Zr2TiPtSi4 (space group Pm), -2% biaxial strain in the (001) plane by r²SCAN => density of states within about 0.2 eV of the Fermi level 0.432 states/eV per atom, energy relative to the unstrained cell 10.20 meV/atom, mean in-plane stress, positive in tension -4.668 GPa
Ge2ZrNbO6 (space group #123) by GGA-PBEsol => density of states within about 0.2 eV of the Fermi level 0.359 states/eV per atom
LaYTe6, nanosheet, biaxial strain ε∥ = +0.75% by GGA-PBE => density of states within about 0.2 eV of the Fermi level 0.248 states/eV per atom
chromium ditelluride, nanosheet, +0.8% uniaxial strain along the shortest lattice vector by r²SCAN => density of states within about 0.2 eV of the Fermi level 0.398 states/eV per atom, spin polarisation near the Fermi level 50.62 %, largest spin moment on one atom 2.990 μB
dhcp palladium, biaxial ε∥ = +2%, (0001) plane by WC => density of states within about 0.2 eV of the Fermi level 2.322 states/eV per atom, mean Fermi velocity 2.117 10⁵ m/s
Ti3NiPd2Ge3 (space group #38) by r²SCAN => density of states within about 0.2 eV of the Fermi level 0.498 states/eV per atom
HfTiNbN3 (space group I4mm) by GGA-PBEsol => density of states within about 0.2 eV of the Fermi level 0.363 states/eV per atom
NbTeSe, nanosheet by LDA => density of states within about 0.2 eV of the Fermi level 1.023 states/eV per atom
NiFe (space group R-3m) by vdW-DF-C09 => density of states within about 0.2 eV of the Fermi level 0.913 states/eV per atom, mean Fermi velocity 3.410 10⁵ m/s, spin polarisation near the Fermi level -59.92 %, largest spin moment on one atom 2.515 μB; vs experiment: Fe0.5Ni0.5 (alloy, Fm-3m): ordered moment 2.6 μB (for Fe, neutron diffraction and magnetometry)
epsilon1-copper germanide (space group #59) by GGA-PBEsol => density of states within about 0.2 eV of the Fermi level 0.274 states/eV per atom
RuCuGa4 (space group #47), biaxial ε∥ = +1.5%, (001) plane by PBE+rVV10L => density of states within about 0.2 eV of the Fermi level 0.363 states/eV per atom
WSnTe4 (space group P-6m2) by PW91 => density of states within about 0.2 eV of the Fermi level 0.386 states/eV per atom
Co2MnGe (space group Fm-3m) by GGA-PBE => density of states within about 0.2 eV of the Fermi level 0.331 states/eV per atom, mean Fermi velocity 5.014 10⁵ m/s, spin polarisation near the Fermi level 91.60 %, largest spin moment on one atom 2.975 μB; vs experiment: ordered moment 3.25 μB (for Mn, XMCD)
tetragonal rutile vanadium dioxide by GGA-PBE => density of states within about 0.2 eV of the Fermi level 0.511 states/eV per atom, spin polarisation near the Fermi level 96.66 %, largest spin moment on one atom 1.051 μB
BaPb (space group Cmcm), +0.8% biaxial strain in the (001) plane by rSCAN => density of states within about 0.2 eV of the Fermi level 0.366 states/eV per atom
Zr2VN3 (space group #187) by GGA-PBEsol => density of states within about 0.2 eV of the Fermi level 0.625 states/eV per atom